corundum (Al2O3) (-2.4% biaxial strain in the (0001) plane) was studied in optB88-vdW, where its hole mass (harmonic mean over directions) equals 1.296 m_e, its energy relative to the unstrained cell equals 17.25 meV/atom and its mean in-plane stress, positive in tension equals -13.53 GPa. Within DFT-PBE, NiNbSi (F-43m) is found to have a volume of 15.2 Å³ per atom. NiAg2Al5 (Pmm2) (+1.2% biaxial strain in the (001) plane) was studied in DFT-PBEsol, where its density of states within about 0.2 eV of the Fermi level equals 0.338 states/eV per atom, its energy relative to the unstrained cell equals 1.635 meV/atom and its mean in-plane stress, positive in tension equals 1.595 GPa. Within DFT-r2SCAN, BiLiRb2Cl6 (P4/mmm) is found to have a hole mass (harmonic mean over directions) of 0.254 m_e. Al3Ga3N5P (P3m1) was studied in DFT-PBE, where its lattice constant a equals 3.267 Å, its lattice constant c equals 16.19 Å, its density equals 4.340 g/cm³ and its mean distance to the nearest neighbour equals 1.976 Å. Within MACE-MPA-0 (machine-learned potential), Cd5S3Se2 (R-3m) is found to have an energy of formation of -0.49 eV per atom. Within PET-OMat-S (machine-learned potential), NiCuSe2 (P3m1) is found to have a volume of 19.8 Å³ per atom. ZrHfO4 (P21/c) (-0.75% uniaxial strain along [001]) was studied in PBE0@PBE, where its calculated smallest direct gap equals 6.448 eV. Within SevenNet-l3i5 (machine-learned potential), RuCoSi4 (R-3m) is found to have an energy of formation of -0.43 eV per atom. 2H-SiC (P63mc) (-0.75% biaxial strain in the (0001) plane) was studied in GW (G₀W₀@PBE), where its calculated band gap equals 3.07 eV. When unstrained SiC (2H, P63mc) is measured, the band gap is 3.3 eV. Within SevenNet-l3i5 (machine-learned potential), AlGaInSb3 (P3m1) is found to have a shear modulus (Hill average) of 15.35 GPa, a Young's modulus (Hill average) of 40.12 GPa, an elastic constant C11 of 58.89 GPa, an elastic constant C12 of 25.35 GPa, an elastic constant C13 of 21.16 GPa and an elastic constant C33 of 58.53 GPa. Within r2SCAN+rVV10+SOC, PbSe (Cmcm) is found to have an energy of formation of -0.54 eV per atom. Experimentally, PbSe (Fm-3m) has a formation enthalpy of -23.9 kcal/mol (298 K). Within DFT (LDA), Cr2Te3 (R-3) (+2.4% uniaxial strain along [0001]) is found to have a net moment of 0.01 μB per atom. Measurements on unstrained CrTe1.5 (alloy, P-31c) find a saturation moment per atom of 0.72 μB (5 K, magnetisation isotherm). SrPbSnTiO6 (I-4) was studied in SevenNet-l3i5 (machine-learned potential), where its lowest optical phonon at the zone centre (negative if imaginary) equals -47.76 cm⁻¹. NaMnO2 (P2/c) (-2.4% biaxial strain in the (010) plane) was studied in DFT-PBEsol, where its longest distance from Na to its first shell of neighbours equals 2.351 Å and its strain normal to the (010) plane equals 1.447 %. Within PET-OMAD-S (machine-learned potential), Sn8SiC (Imm2) is found to have a lowest optical phonon at the zone centre (negative if imaginary) of 18.49 cm⁻¹. Within MACE-MPA-0 (machine-learned potential), SnGe9 (Imm2) (-1% biaxial strain in the (100) plane) is found to have a volume of 24.1 Å³ per atom. Cd5Se2Te3 (I-4m2) (at 4 GPa) was studied in DFT-PBE, where its lattice constant a equals 4.458 Å, its lattice constant c equals 31.05 Å, its density equals 5.936 g/cm³, its mean distance to the nearest neighbour equals 2.704 Å, its shortest distance from Cd to its first shell of neighbours equals 2.635 Å and its longest distance from Cd to its first shell of neighbours equals 2.773 Å. Within DFT (LDA), W2Hf2N5 (C2/m) (+3% biaxial strain in the (001) plane) is found to have a longest distance from N to its first shell of neighbours of 2.258 Å and a strain normal to the (001) plane of -2.062 %. Hf2SrBaO6 (P4/mmm) (+1.2% uniaxial strain along [110]) was studied in PET-OMat-S (machine-learned potential), where its volume equals 14.6 Å³ per atom. Within MACE-MPA-0+D3(BJ) (machine-learned potential), AlScO3 (I4/mcm) is found to have an energy of formation of -3.33 eV per atom. SnSi3 (P3m1) (+1.6% biaxial strain in the (0001) plane, other dimensions held) was studied in revPBE, where its energy relative to the unstrained cell equals 6.039 meV/atom and its mean in-plane stress, positive in tension equals 2.413 GPa. Na6SbBi (P-6m2) was studied in DFT-PBEsol (remark: without LO-TO splitting), where its top optical phonon equals 197 cm⁻¹. TiCdO3 (Imma) was studied in DFT (LDA), where its calculated smallest direct gap equals 1.971 eV. When TiCdO3 (Pnma) is measured, the band gap is 2.8 eV (powder, diffuse reflectance). Within PBE0, LuYCl6 (C2) (-0.5% uniaxial strain along [100]) is found to have a calculated smallest direct gap of 6.891 eV. Within DFT-PBEsol, Hf2ZrNbO8 (Pmm2) is found to have a volume of 10.7 Å³ per atom. A sheet of GeS was studied in DFT-PBE (remark: doubtful: it relaxed to a cell whose proportions differ from the given one's by over 8%), where its calculated band gap equals 1.74 eV. Within DFT-PBE, Ge2SSe (P4/mmm) is found to have a shear modulus (Hill average) of 46.07 GPa, a Young's modulus (Hill average) of 110.4 GPa, an elastic constant C11 of 119.4 GPa, an elastic constant C12 of 54.38 GPa, an elastic constant C13 of 9.23 GPa and an elastic constant C33 of 163.2 GPa. Within DFT-PBE, CuAl (P-6m2) is found to have a volume of 13.8 Å³ per atom. In the lab, CuAl (C2/m) shows a volume of 14.03 Å³/atom (diffraction). Within PET-OMat-S (machine-learned potential), MnCu7Sb4 (Amm2) is found to have a lowest optical phonon at the zone centre (negative if imaginary) of 57.40 cm⁻¹. Within DFT-r2SCAN, orthorhombic perovskite ZrSrO3 (Pnma) (-3% uniaxial strain along [010], other dimensions held) is found to have a mean distance to the nearest neighbour of 2.157 Å, a shortest distance from Sr to its first shell of neighbours of 2.474 Å and a longest distance from Sr to its first shell of neighbours of 2.897 Å. BaVO3 (Pm-3m) was studied in HSEsol (remark: doubtful), where its largest spin moment on one atom equals 1.112 μB.